Computed values

In5AlP4As2 (P3m1, trigonal) (+3% equibiaxial strain in (11-20), other strain components zero) was studied in HSEsol, where its theoretical smallest direct gap equals 0.470 eV.
Within PET-OMat-S (machine-learned potential), Nb6Pd7 (R-3m, rhombohedral) is found to have a shear modulus (Hill average) of 62.40 GPa, a Young's modulus (Hill average) of 167.8 GPa, an elastic constant C11 of 283.7 GPa, an elastic constant C12 of 139.3 GPa, an elastic constant C13 of 117.6 GPa and an elastic constant C33 of 302.8 GPa.
Within PET-OMAD-S (machine-learned potential), CaNi2As2 (P4/nmm, tetragonal) (biaxially strained by -4.5% in the (001) plane) is found to have an energy relative to the unstrained cell of 25.00 meV/atom and a mean in-plane stress, positive in tension of -5.331 GPa.
Mo2Re2S5TeSe2 (Pm, monoclinic) (uniaxial strain ε = +1.5% along [100]) was studied in rVV10, where its volume equals 20.2 Å³/atom.
Bi4Sb3Se (Pm, monoclinic) was studied in DFT (LDA), where its density of states within about 0.2 eV of the Fermi level equals 0.504 states/eV per atom.
InGaS3 (P61, hexagonal) ([0001] axis strained by -4.5%, remaining dimensions unchanged) was studied in WC, where its hole mass (harmonic mean over directions) equals 1.491 m_e.
C6H12N2O4 (P-1, triclinic) was studied in r²SCAN+D3(BJ), where its volume equals 7.9 Å³/atom. In the lab, C6H12N2O4 (P-1) shows a volume of 8.17 Å³/atom (120 K, diffraction).
Mg2CdZnO4 (P3m1) (+2.4% biaxial strain in the (0001) plane) was studied in vdW-DF-cx, where its volume equals 13.4 Å³/atom.
RhCo3Ag3Cu (P-4m2, tetragonal) (biaxially strained by -0.75% in the (110) plane) was studied in SevenNet-l3i5 (machine-learned potential), where its volume equals 14.1 Å³/atom.
Within OFR2, Y2NiZn (P21/m) (remark: doubtful: it includes the strain energy of another functional's geometry) is found to have a formation energy of -0.37 eV/atom.
Within DFT (LDA), SnGaF5 (C2/c, monoclinic) (remark: doubtful: it includes the strain energy of another functional's geometry) is found to have a formation energy of -2.62 eV/atom.
Within DFT (r2SCAN), SrRhO6Br (P312) is found to have a hole mass (harmonic mean over directions) of 1.959 m_e, a shear modulus (Hill average) of 50.47 GPa, a Young's modulus (Hill average) of 130.7 GPa, an elastic constant C11 of 232.5 GPa and an elastic constant C12 of 109.8 GPa.
Within DFT (r2SCAN), ScNbZr6 (P-6m2, hexagonal) is found to have a density of 6.239 g/cm³, a mean distance to the nearest neighbour of 3.146 Å, a lattice constant a of 6.415 Å, a lattice constant c of 5.117 Å and a mean distance from the Nb site to its 12 nearest neighbours of 3.170 Å.
Within optPBE-vdW, Zn5STe4 (I-4, tetragonal) is found to have a formation energy of -0.54 eV/atom.
Co3Ni7 (Amm2, orthorhombic) was studied in DFT-PBEsol, where its longest distance from Ni to its first shell of neighbours equals 2.470 Å.
Se3S (C2, monoclinic) (ordered C2 structure with 50% unlike-atom pairs) was studied in HSE06+D3, where its theoretical band gap equals 2.33 eV.
Within PBEsol+SOC, Cs2TlCrF6 (Fm-3m) is found to have a net magnetic moment of 0.30 μB/atom.
AlBN2 (P-6m2, hexagonal) was studied in RPA@r²SCAN, where its formation energy equals -0.46 eV/atom.
Within PET-OMAD-S (machine-learned potential), Ta2W3Ge (Cmmm) (remark: without LO-TO splitting) is found to have a highest zone-center phonon frequency of 208 cm-1.
Ga3Al2As4Sb (Cm, monoclinic) was studied in DFT (r2SCAN), where its mean electron effective mass equals 0.08 m_e.
Se2O (C2, monoclinic) was studied in DFT (LDA), where its theoretical smallest direct gap equals 1.552 eV.
Within DFT (r2SCAN), KCdCO3F (P-6m2, hexagonal) is found to have a formation energy of -1.93 eV/atom.
Within r²SCAN+D3(BJ)-ATM, C10H8As3O6V (C2) is found to have a mean electron effective mass of 1.09 m_e.
N (P63/mmc, hexagonal) (pressure: 1.5 GPa) was studied in r²SCAN+D3(BJ) (remark: doubtful: two programs disagree under rev-vdW-DF2), where its hole mass (harmonic mean over directions) equals 2.572 m_e.
Within PET-OMat-S+D3(BJ) (machine-learned potential), TeAsCl (C2/m) (remark: without LO-TO splitting) is found to have a highest zone-center phonon frequency of 225 cm-1.
Within rVV10, VMnFeGa (F-43m, cubic) (uniaxial strain ε = +1.2% along [111]) is found to have a theoretical band gap of 0.00 eV.
Within hybrid DFT (HSE06), NaHg2GaS4 (I-42m, tetragonal) (biaxially strained by +2.25% in the (001) plane) is found to have a strain normal to the (001) plane of -3.859 %.
TiRuNi2Si5 (P3m1, trigonal) was studied in PET-OMat-S (machine-learned potential), where its shear modulus (Hill average) equals 55.77 GPa, its Young's modulus (Hill average) equals 149.2 GPa, its elastic constant C11 equals 217.8 GPa, its elastic constant C12 equals 116.5 GPa, its elastic constant C13 equals 116.5 GPa and its elastic constant C33 equals 242.5 GPa.
MoCu3Te4 (P-43m, cubic) was studied in DFT (LDA), where its bulk modulus equals 40 GPa.
Mo3Rh2Cu3 (R32, rhombohedral) was studied in DFT-PBEsol, where its volume equals 13.7 Å³/atom.
Within DFT (r2SCAN), TiNbCo2Cu (Pmc21) is found to have a lattice constant a of 2.931 Å, a lattice constant b of 6.750 Å, a lattice constant c of 6.787 Å, a density of 7.968 g/cm³ and a mean distance to the nearest neighbour of 2.436 Å.
Within DFT-PBEsol, Al5PSb4 (R3m, rhombohedral) (biaxially strained by +0.5% in the (0001) plane) is found to have an energy relative to the unstrained cell of 0.487 meV/atom and a mean in-plane stress, positive in tension of 0.594 GPa.